At the MN15 level, AlGaPSb (P-4m2, tetragonal) shows a theoretical smallest direct gap of 2.219 eV.
At the GW (G0W0 from r2SCAN) level, Ca2LiPSe (P4/mmm, tetragonal) (-3% (001) biaxial strain) shows a theoretical smallest direct gap of 2.612 eV.
According to hybrid DFT (HSE06), CaSe4TeZn4 (Imm2, orthorhombic) ([100], [010] shear strain component = +1.5%) has a theoretical smallest direct gap of 2.028 eV.
At the GLLB-SC level, AsB2P (P-4m2, tetragonal) ([100], [001] shear strain component = +3%) shows a theoretical smallest direct gap of 1.700 eV.
At the hybrid DFT (HSE06) level, PbS2 (I4/mcm, tetragonal) shows a theoretical smallest direct gap of 1.402 eV.
At the optB88-vdW level, Mg3TaN3 (Cmcm) (remark: doubtful: the gap is so narrow that the bands may be crossed or inverted) shows a theoretical smallest direct gap of 0.055 eV.
At the optPBE-vdW level, rhombohedral GeTe ([11-20], [1-100] shear strain component = +5.4%) shows a theoretical smallest direct gap of 0.852 eV.
According to DSH, Bi2CaMg2 (P-3m1, trigonal) (under 1 GPa) has a theoretical smallest direct gap of 1.153 eV.
According to sX-LDA, MgCd4Te5 (I-4m2) has a theoretical smallest direct gap of 1.432 eV.
According to hybrid DFT (HSE06), Al2InN3 (P-3m1, trigonal) (under 6 GPa) has a theoretical smallest direct gap of 4.467 eV.
According to HSE06+D3(BJ), MoS6W2 (Cm, monoclinic) has a theoretical smallest direct gap of 2.014 eV.
According to DD-r2SCANH, MgO2 (Pa-3, cubic) (under uniaxial strain of +3% in the [001] direction) has a theoretical smallest direct gap of 8.960 eV. As measured, MgO2 (Pa-3) has an optical gap of 4.41 eV (nanostructure, UV-Vis absorption).
According to hybrid DFT (HSE06), HgO8W2Zn3 (P1, triclinic) (under uniaxial strain of -2.4% in the [001] direction) has a theoretical smallest direct gap of 1.961 eV.
According to hybrid DFT (HSE06), IrSnTe (P2_1/c, monoclinic) has a theoretical smallest direct gap of 0.915 eV and a hole mass (harmonic mean over directions) of 0.239 m_e.
According to hybrid DFT (HSE06), CsSbZn (P-6m2, hexagonal) has a theoretical smallest direct gap of 1.111 eV.
At the DFT (r2SCAN) level, AlB2N3 (P6_3mc, hexagonal) (-0.5% (0001) biaxial strain) shows a theoretical smallest direct gap of 5.713 eV.
At the HISS level, Hg3Mg2PbSe3Te3 (Cm, monoclinic) shows a theoretical smallest direct gap of 1.543 eV and a hole mass (harmonic mean over directions) of 0.278 m_e.
At the DFT (r2SCAN) level, InGa3P2As2 (R3m) shows a theoretical smallest direct gap of 0.632 eV.
At the hybrid DFT (HSE06) level, Al3P2Sb (Imm2, orthorhombic) shows a theoretical smallest direct gap of 1.298 eV.
At the DD-RSH-CAM level, ilmenite-type O3TiZn shows a theoretical smallest direct gap of 6.098 eV. Experiment gives it a band gap of 3.06 eV.
According to hybrid DFT (HSE06), Al2GaN4Y (Cm, monoclinic) (using the ScGaAl2N4 cell parameters) has a theoretical smallest direct gap of 4.355 eV.
At the HISS level, Hg5MgSe2Te4 (Cm, monoclinic) (under 2 GPa) shows a theoretical smallest direct gap of 0.656 eV.
At the WC level, AgGaGeSe4 (I-4, tetragonal) (using the AgGaSiSe4 cell parameters) shows a theoretical smallest direct gap of 0.945 eV. As measured, unstrained Ag0.5Ga0.5Ge0.5Se2 (alloy, I-42d) has a band gap of 1.86 eV.
At the hybrid DFT (HSE06) level, Ag2S3Sc2Se (C2, monoclinic) (-2% (001) biaxial strain) shows a theoretical smallest direct gap of 3.062 eV.
According to r2SCAN+rVV10, Cl3Ge (R-3, rhombohedral) has a theoretical smallest direct gap of 4.030 eV.
At the hybrid DFT (HSE06) level, AsCs2F6Na (Fm-3m, cubic) shows a theoretical smallest direct gap of 6.037 eV.
According to hybrid DFT (HSE06), wurtzite BeO (P6_3mc, hexagonal) (+2% (10-10) biaxial strain, out-of-plane dimension fixed) has a theoretical smallest direct gap of 9.106 eV. Experiment gives unstrained BeO (P63mc) a band gap of 10.6 eV.
According to WC, RbYSe2 (R3m) has a theoretical smallest direct gap of 2.556 eV.
At the TASK level, H6Rb2Si (Fm-3m, cubic) (using the Cs2SiH6 cell parameters) shows a theoretical smallest direct gap of 4.588 eV.
At the HSE06+D3(BJ) level, Cl2Se2Th (C2/m, monoclinic) (-3% (001) biaxial strain) shows a theoretical smallest direct gap of 2.023 eV, an energy relative to the unstrained cell of 11.64 meV/atom and a mean in-plane stress, positive in tension of -2.296 GPa.
At the HSE06+D3(BJ) level, S3SeSn2 (P-1, triclinic) (+1.6% (100) biaxial strain, out-of-plane dimension fixed) shows a theoretical smallest direct gap of 1.521 eV, an energy relative to the unstrained cell of 6.043 meV/atom and a mean in-plane stress, positive in tension of 2.555 GPa.
At the DFT (PBEsol) level, NaRbSb2Zn2 (P-3m1, trigonal) shows a theoretical smallest direct gap of 0.587 eV.